## HfW3Al2C2 (P3m1)
PET-OMat-S (machine-learned potential) results
polycrystalline shear modulus in the Voigt-Reuss-Hill approximation: 99.57 GPa
Young's modulus E in the Hill approximation: 253.9 GPa
C11: 306.9 GPa
C12: 106.4 GPa
C13: 145.7 GPa
C33: 283.6 GPa

## NaBiSe2 (R-3m)
PBEsol results
polycrystalline shear modulus in the Voigt-Reuss-Hill approximation: 22.10 GPa
Young's modulus E in the Hill approximation: 55.45 GPa
C11: 78.01 GPa
C12: 23.04 GPa
C13: 23.39 GPa

## B1 SrS
MACE-MPA-0+D3(BJ) (machine-learned potential) results
polycrystalline shear modulus in the Voigt-Reuss-Hill approximation: 35.47 GPa
Young's modulus E in the Hill approximation: 86.98 GPa
C11: 123.3 GPa
C12: 17.75 GPa
C44: 27.06 GPa
Poisson's ratio (Voigt–Reuss–Hill average): 0.226

## fergusonite YNbO4 (C2/c)
PET-OMAD-S (machine-learned potential) results
polycrystalline shear modulus in the Voigt-Reuss-Hill approximation: 64.59 GPa
Young's modulus E in the Hill approximation: 169.4 GPa
maximum phonon frequency at Γ (simulation cell): 787.1 cm⁻¹
Poisson's ratio (Voigt–Reuss–Hill average): 0.312
speed of sound (longitudinal, polycrystalline): 6.476 km s⁻¹
transverse sound velocity v_t of the polycrystalline aggregate: 3.388 km s⁻¹

## antifluorite Li2S, at 10 GPa
PET-OMAD-S (machine-learned potential) results
polycrystalline shear modulus in the Voigt-Reuss-Hill approximation: 48.21 GPa
Young's modulus E in the Hill approximation: 121.8 GPa
C11: 141.9 GPa
C12: 57.39 GPa
C44: 52.64 GPa
Poisson's ratio (Voigt–Reuss–Hill average): 0.263

## TaMo2 (P-3m1)
EAM (force field) results
polycrystalline shear modulus in the Voigt-Reuss-Hill approximation: 103.3 GPa
Young's modulus E in the Hill approximation: 271.8 GPa
C11: 384.2 GPa
C12: 174.5 GPa
C13: 173.7 GPa
C33: 394.3 GPa

## 2H graphite (C)
rev-vdW-DF2 results
polycrystalline shear modulus in the Voigt-Reuss-Hill approximation: 118.5 GPa
Young's modulus E in the Hill approximation: 285.3 GPa
C11: 1069 GPa
C12: 184.5 GPa
C13: -4.20 GPa
C33: 42.94 GPa
lab value: shear modulus 9.7 GPa (graphite, polycrystal, 298 K, isotropic graphite, extrapolated to zero porosity), Young's modulus 1000 GPa (graphite, single crystal, whisker, tensile modulus along whisker axis), C11 1060 GPa (graphite, 298 K, highly ordered pyrolytic graphite, in air), C12 180 GPa (graphite, 300 K), C13 15 GPa (graphite, velocity of sound), C33 36.5 GPa (graphite, single crystal, 293 K)

## fluorite-type SrCl2 (Fm-3m)
PET-OMAD-S+D3(BJ) (machine-learned potential) results
polycrystalline shear modulus in the Voigt-Reuss-Hill approximation: 16.23 GPa
Young's modulus E in the Hill approximation: 43.12 GPa
C11: 78.83 GPa
C12: 23.51 GPa
C44: 11.18 GPa
Poisson's ratio (Voigt–Reuss–Hill average): 0.329
lab value: shear modulus 14.34 GPa (fluorite, 300 K, Hill average of single-crystal constants, pulse ultrasonic elastic constants), C11 70.2 GPa (195 K, ultrasonic pulse echo), C12 16.4 GPa, C44 9.72 GPa, Poisson's ratio 0.313 (fluorite, 300 K, Hill average of single-crystal constants, pulse ultrasonic elastic constants)

## ordered Mg0.5Zn0.5Se (R-3m)
PBEsol results
polycrystalline shear modulus in the Voigt-Reuss-Hill approximation: 34.35 GPa
Young's modulus E in the Hill approximation: 89.03 GPa
C11: 123.3 GPa
C12: 52.22 GPa
C13: 42.80 GPa

## TiTaCN (P4/mmm)
PET-OMAD-S (machine-learned potential) results
polycrystalline shear modulus in the Voigt-Reuss-Hill approximation: 157.0 GPa
Young's modulus E in the Hill approximation: 397.5 GPa
C11: 483.7 GPa
C12: 258.0 GPa
C13: 107.4 GPa
C33: 635.8 GPa

## YAlNAs (P3m1)
MACE-MPA-0 (machine-learned potential) results
polycrystalline shear modulus in the Voigt-Reuss-Hill approximation: 16.71 GPa
Young's modulus E in the Hill approximation: 46.87 GPa
C11: 136.1 GPa
C12: 85.72 GPa
C13: 51.95 GPa
C33: 95.74 GPa

## Co2ZrSi2 (I4/mmm), at 15 GPa
PET-OMAD-S (machine-learned potential) results
polycrystalline shear modulus in the Voigt-Reuss-Hill approximation: 129.1 GPa
Young's modulus E in the Hill approximation: 330.3 GPa
C11: 373.8 GPa
C12: 190.3 GPa
C13: 173.6 GPa
C33: 419.8 GPa